Computed values

At the SevenNet-0 (machine-learned potential) level, MoMn3 [Immm, #71] (remark: doubtful: it relaxed to a cell whose proportions differ from the given one's by over 8%) shows a shear modulus (Hill average) of 36.16 GPa, a Young's modulus (Hill average) of 103.3 GPa, a Poisson's ratio (Hill average) of 0.428, a longitudinal speed of sound in a polycrystal of 5.703 km/s, a transverse speed of sound in a polycrystal of 2.017 km/s and an elastic Debye temperature of 296.6 K.
According to PET-OMat-S (machine-learned potential), Ti3TaNb4Si4 [C2/m, #12] has a shear modulus (Hill average) of 93.47 GPa, a Young's modulus (Hill average) of 236.2 GPa, a highest zone-centre vibration of the computed cell of 412.3 cm⁻¹, a Poisson's ratio (Hill average) of 0.263, a longitudinal speed of sound in a polycrystal of 6.476 km/s and a transverse speed of sound in a polycrystal of 3.671 km/s.
According to PET-OMat-S (machine-learned potential), NiCdGa [Amm2] has a shear modulus (Hill average) of 37.71 GPa, a Young's modulus (Hill average) of 98.66 GPa, a Poisson's ratio (Hill average) of 0.308, a longitudinal speed of sound in a polycrystal of 4.232 km/s, a transverse speed of sound in a polycrystal of 2.229 km/s and an elastic Debye temperature of 285.4 K.
According to PET-OMat-S (machine-learned potential), PbCs2Br4 [C2/m, #12] has a shear modulus (Hill average) of 5.76 GPa, a Young's modulus (Hill average) of 14.60 GPa, a Poisson's ratio (Hill average) of 0.268, a longitudinal speed of sound in a polycrystal of 2.025 km/s, a transverse speed of sound in a polycrystal of 1.140 km/s and an elastic Debye temperature of 108.2 K.
According to MACE-MPA-0 (machine-learned potential), LuTaN2O [Fmm2] has a shear modulus (Hill average) of 52.94 GPa, a Young's modulus (Hill average) of 140.5 GPa, a Poisson's ratio (Hill average) of 0.327, a longitudinal speed of sound in a polycrystal of 4.525 km/s, a transverse speed of sound in a polycrystal of 2.295 km/s and an elastic Debye temperature of 323.9 K.
According to SevenNet-0 (machine-learned potential), K3H2Br [P-3m1, #164] has a shear modulus (Hill average) of 9.69 GPa, a Young's modulus (Hill average) of 23.89 GPa, an elastic constant C11 of 26.71 GPa, an elastic constant C12 of 8.83 GPa, an elastic constant C13 of 9.45 GPa and an elastic constant C33 of 25.10 GPa.
In experiments on SnTe (Fm-3m), the shear modulus is 20.8 GPa (isotropic average of measured elastic constants), the Young's modulus is 51.2 GPa (ultrasonic pulse echo), the C11 is 109.3 GPa (cubic, 293 K), the C12 is 7.5 GPa (298 K), the C44 is 11.72 GPa (298 K) and the Poisson's ratio is 0.3 (ultrasonic pulse echo). According to LDA, rock-salt SnTe [Fm-3m] has a shear modulus (Hill average) of 33.55 GPa, a Young's modulus (Hill average) of 82.73 GPa, an elastic constant C11 of 150.0 GPa, an elastic constant C12 of 2.44 GPa, an elastic constant C44 of 18.55 GPa and a Poisson's ratio (Hill average) of 0.233.
At the PBEsol level, In2Co [I4/mcm, #140] shows a shear modulus (Hill average) of 46.27 GPa, a Young's modulus (Hill average) of 107.8 GPa, an elastic constant C11 of 135.6 GPa, an elastic constant C12 of 64.10 GPa, an elastic constant C13 of 11.92 GPa and an elastic constant C33 of 76.83 GPa.
According to SevenNet-0 (machine-learned potential), Ti3N [R-3c, #167] has a shear modulus (Hill average) of 46.66 GPa, a Young's modulus (Hill average) of 125.7 GPa, an elastic constant C11 of 194.5 GPa, an elastic constant C12 of 103.4 GPa, an elastic constant C13 of 101.0 GPa and an elastic constant C33 of 235.2 GPa.
According to PET-OMat-S (machine-learned potential), Zn2Ru4TiGe [P4/mmm, #123] has a shear modulus (Hill average) of 83.58 GPa, a Young's modulus (Hill average) of 219.6 GPa, an elastic constant C11 of 313.9 GPa, an elastic constant C12 of 118.3 GPa, an elastic constant C13 of 154.7 GPa and an elastic constant C33 of 284.2 GPa.
At the PET-OMat-S (machine-learned potential) level, ZrWSi [Fmmm] shows a shear modulus (Hill average) of 107.7 GPa, a Young's modulus (Hill average) of 271.0 GPa, a Poisson's ratio (Hill average) of 0.258, a longitudinal speed of sound in a polycrystal of 5.690 km/s, a transverse speed of sound in a polycrystal of 3.249 km/s and an elastic Debye temperature of 422.7 K.
At the MACE-MPA-0 (machine-learned potential) level, Zr4In2BC [P-3m1] shows a shear modulus (Hill average) of 55.94 GPa, a Young's modulus (Hill average) of 143.3 GPa, an elastic constant C11 of 178.7 GPa, an elastic constant C12 of 77.01 GPa, an elastic constant C13 of 70.10 GPa and an elastic constant C33 of 190.9 GPa.
At the MACE-MPA-0 (machine-learned potential) level, GaAu2Mn [Fm-3m, #225] shows a shear modulus (Hill average) of 15.88 GPa, a Young's modulus (Hill average) of 45.59 GPa, an elastic constant C11 of 122.0 GPa, an elastic constant C12 of 115.6 GPa, an elastic constant C44 of 38.99 GPa and a Poisson's ratio (Hill average) of 0.435.
At the PET-OMat-S (machine-learned potential) level, MgGeN2 [R3m] shows a shear modulus (Hill average) of 69.36 GPa, a Young's modulus (Hill average) of 175.7 GPa, an elastic constant C11 of 239.1 GPa, an elastic constant C12 of 84.09 GPa, an elastic constant C13 of 49.20 GPa and an elastic constant C33 of 283.9 GPa.
At the rVV10 level, AsSb3Se3Te3 [Pm, #6] shows a shear modulus (Hill average) of 19.16 GPa, a Young's modulus (Hill average) of 47.79 GPa and a Poisson's ratio (Hill average) of 0.247.
At the PBEsol level, Bi2CuLa [P4/nmm, #129] shows a shear modulus (Hill average) of 31.18 GPa, a Young's modulus (Hill average) of 80.70 GPa, an elastic constant C11 of 113.5 GPa, an elastic constant C12 of 49.50 GPa, an elastic constant C13 of 46.56 GPa and an elastic constant C33 of 83.77 GPa.
According to PBEsol, Ga6PAs4Sb [Pmm2, #25] has a shear modulus (Hill average) of 41.79 GPa, a Young's modulus (Hill average) of 104.1 GPa, a Poisson's ratio (Hill average) of 0.246, a Vickers hardness (empirical estimate) of 6.310 GPa and a longitudinal speed of sound in a polycrystal of 4.879 km/s.
At the PET-MAD-S 1.6+D3(BJ) (machine-learned potential) level, Au6Fr2Se3S [Cm, #8] (remark: doubtful: it relaxed to a cell whose proportions differ from the given one's by over 8%) shows a shear modulus (Hill average) of 8.50 GPa, a Young's modulus (Hill average) of 21.81 GPa, a highest zone-centre vibration of the computed cell of 320.2 cm⁻¹, a Poisson's ratio (Hill average) of 0.283, a longitudinal speed of sound in a polycrystal of 1.785 km/s and a transverse speed of sound in a polycrystal of 0.982 km/s.
At the PET-OMat-S (machine-learned potential) level, Ga2Ni3Y [Cmmm, #65] shows a shear modulus (Hill average) of 61.81 GPa, a Young's modulus (Hill average) of 159.0 GPa, a Poisson's ratio (Hill average) of 0.286, a longitudinal speed of sound in a polycrystal of 5.239 km/s, a transverse speed of sound in a polycrystal of 2.868 km/s and an elastic Debye temperature of 386.9 K.
At the HSE06 level, CoHfGe2 [P4/nmm, #129] shows a shear modulus (Hill average) of 93.22 GPa, a Young's modulus (Hill average) of 230.4 GPa, an elastic constant C11 of 251.2 GPa, an elastic constant C12 of 95.61 GPa, an elastic constant C13 of 101.1 GPa and an elastic constant C33 of 212.9 GPa.
At the PET-OMAD-S (machine-learned potential) level, SnGeSi4 [P3m1] shows a shear modulus (Hill average) of 35.93 GPa, a Young's modulus (Hill average) of 92.40 GPa, an elastic constant C11 of 125.5 GPa, an elastic constant C12 of 46.97 GPa, an elastic constant C13 of 41.20 GPa and an elastic constant C33 of 137.8 GPa.
According to EAM (force field), Co2NiCu5 [I4/mmm, #139] has a shear modulus (Hill average) of 62.50 GPa, a Young's modulus (Hill average) of 161.5 GPa, a highest zone-centre vibration of the computed cell of 299.0 cm⁻¹, an energy of mixing from Ni3Co and Cu3Co in the Pm-3m structure of 6.554 meV/atom, a Poisson's ratio (Hill average) of 0.292 and a longitudinal speed of sound in a polycrystal of 4.882 km/s.
According to SevenNet-0 (machine-learned potential), Mo2CGe [R3m, #160] has a shear modulus (Hill average) of 50.66 GPa, a Young's modulus (Hill average) of 139.1 GPa, an elastic constant C11 of 249.3 GPa, an elastic constant C12 of 143.8 GPa, an elastic constant C13 of 146.9 GPa and an elastic constant C33 of 265.9 GPa.
According to PET-OMat-S (machine-learned potential), WNbSi4 [P4/nmm] has a shear modulus (Hill average) of 136.0 GPa, a Young's modulus (Hill average) of 328.1 GPa, an elastic constant C11 of 298.1 GPa, an elastic constant C12 of 151.3 GPa, an elastic constant C13 of 93.76 GPa and an elastic constant C33 of 404.6 GPa.